First-principles data

According to HSE06, CdGe2 (R-3m, No. 166) has a calculated energy band gap of 0.00 eV.
According to MS-B86bl, ScCaGe2 (Amm2, No. 38) has a DOS within ~0.2 eV of E_F of 0.559 states/eV per atom and an average v_F of 3.881 10⁵ m/s.
Experimentally, unstrained Nb2O5 (amorphous) has a static permittivity of 41.4 (ac value). At the PBEsol level, R-Nb2O5 (+3.6% shear strain between [010] and [001]) shows a static dielectric constant ε_0 of 24.8.
In the lab, unstrained AlCuSe2 (I-42d) shows a band gap of 2.67 eV (295 K). At the LC-ωPBE level, chalcopyrite AlCuSe2 (I-42d, No. 122) (+2.25% uniaxial strain along [110]) shows a calculated direct gap E_g,dir of 7.123 eV, a strain energy E_s of 2.912 meV atom⁻¹ and a σ (uniaxial, tension positive) of 1.951 GPa.
At the v2-sregTM level, Hf2TaSe4Te2 (P3m1) (+1% uniaxial strain along [1-100]) shows a calculated energy band gap of 0.00 eV.
According to HSE06, Zn2CdTe3 (P3m1, No. 156) has a min. optical phonon freq. at Γ (imag. as negative) of 32.85 1/cm.
According to GFN1-xTB (tight binding), Sn6SiC (P3m1) (-0.75% biaxial strain in the (0001) plane) has a volume per atom of 26.2 Å³/atom.
According to optB88-vdW, Zn2RuY3 (P4/mmm, No. 123) has a min. optical phonon freq. at Γ (imag. as negative) of 75.24 1/cm.
At the TASK level, Al2InP3 (Imm2, No. 44) (+2.4% biaxial strain in the (001) plane, other dimensions held) shows a calculated energy band gap of 2.47 eV.
At the r²SCAN level, TaLaO4 (I41/amd, No. 141) shows a Tr(κ_L)/3 at 300 K of 5.495 W/(m K), a lattice thermal conductivity κ_⊥ (normal to c) at 300 K of 4.771 W/(m K), a κ_L along the c axis at 300 K of 6.944 W/(m K) and an isotropic average of the lattice thermal conductivity tensor at 300 K in the absence of isotopic disorder of 5.498 W/(m K).
According to PBEsol, MoCo2 (Fd-3m) has a volume per atom of 11.6 Å³/atom.
According to Stillinger-Weber (force field), HgCd3Te4 (P-4m2, No. 115) has a volume per atom of 33.9 Å³/atom.